{"compound": "AgAl3As2Se2", "space_group": "P-4m2", "method": "DFT (LDA)", "calculated bandgap [eV]": 0.89}
{"compound": "ZrSi5C6", "space_group": "R3", "method": "DFT (r2SCAN)", "calculated bandgap [eV]": 1.39}
{"compound": "Cu6ZnGa", "space_group": "P-6m2", "method": "PBEsol+SOC", "calculated bandgap [eV]": 0.00}
{"compound": "Y2ZnPt3", "space_group": "R-3m", "method": "HISS", "calculated bandgap [eV]": 0.00}
{"compound": "NbW", "space_group": "Cmmm", "system": "P = 7.5 GPa", "method": "DFT (r2SCAN)", "calculated bandgap [eV]": 0.00}
{"compound": "Ba4Hf3PbO12", "space_group": "P4/mmm", "method": "MN12-SX", "calculated bandgap [eV]": 2.01}
{"compound": "MgZnO2", "space_group": "P-6m2", "system": "+3% biaxial strain in the (10-10) plane", "method": "DFT (LDA)", "calculated bandgap [eV]": 1.32, "experiment": "MgZnO2 (alloy, P63mc): band gap 4.5 eV (film)"}
{"compound": "ZrCd2", "space_group": "Fddd", "system": "on the lattice of ZrSn2", "method": "DFT-PBEsol", "calculated bandgap [eV]": 0.00}
{"compound": "MgNi2Ga", "space_group": "P4/mmm", "system": "in the MgPd2Ga lattice", "method": "DFT (r2SCAN)", "calculated bandgap [eV]": 0.00}
{"compound": "In4Sb3As", "space_group": "P3m1", "method": "HISS", "calculated bandgap [eV]": 0.00}
{"compound": "Ca4Ga6O13", "space_group": "I-43m", "method": "hybrid DFT (HSE06)", "calculated bandgap [eV]": 4.84}
{"compound": "ZnCd4S2Te3", "space_group": "R3m", "method": "LDA+U", "calculated bandgap [eV]": 0.00}
{"compound": "rhombohedral Sb2Te3", "space_group": "R-3m", "system": "uniaxial [1-100] strain of -1.6%", "method": "HSE06+D3(BJ)", "remark": "doubtful: the gap is so narrow that the bands may be crossed or inverted", "calculated bandgap [eV]": 0.11, "experiment": "unstrained Sb2Te3 (tetradymite, R-3m): band gap 0.3 eV (298 K)"}
{"compound": "AuCoS2", "space_group": "R-3m", "method": "hybrid DFT (HSE06)", "calculated bandgap [eV]": 1.30}
{"compound": "BaAg2SiS3Se", "space_group": "P1", "method": "hybrid DFT (HSE06)", "calculated bandgap [eV]": 1.81}
{"compound": "Hg4SSeTe2", "space_group": "I-42m", "system": "uniaxial [110] strain of +1.2%", "method": "hybrid DFT (HSE06)", "calculated bandgap [eV]": 0.00}
{"compound": "Mg5Se2Te3", "space_group": "I-4m2", "system": "in the Mg5S2Te3 lattice", "method": "r2SCAN+D4", "calculated bandgap [eV]": 3.15}
{"compound": "Mg2CdZnSe4", "space_group": "I-42m", "method": "DD-r2SCANH", "calculated bandgap [eV]": 3.31}
{"compound": "ZnGa2SiAs4", "space_group": "I-42m", "system": "+2% biaxial strain in the (100) plane", "method": "hybrid DFT (HSE06)", "calculated bandgap [eV]": 1.34}
{"compound": "ZrNbV4", "space_group": "F-43m", "system": "uniaxial [111] strain of +1%", "method": "hybrid DFT (HSE06)", "calculated bandgap [eV]": 0.00}
{"compound": "TiPtAg", "space_group": "I4mm", "method": "HSE12s", "calculated bandgap [eV]": 0.00}
{"compound": "TiAuAl", "space_group": "F-43m", "method": "hybrid DFT (HSE06)", "calculated bandgap [eV]": 1.11}
{"compound": "Ca2HfZrSbP3", "space_group": "Pm", "system": "at 2 GPa", "method": "DFT (r2SCAN)", "calculated bandgap [eV]": 0.00}
{"compound": "Mg2ScPb", "space_group": "P4/mmm", "system": "in the Mg2ScSn lattice", "method": "rVV10", "calculated bandgap [eV]": 0.00}